In<sub>2</sub>Li<sub>3</sub> (R-3m, No. 166)
functional: LAK
average volume per atom: 19.7 Å³/atom
expt.: volume 19.18 Å³/atom (diffraction)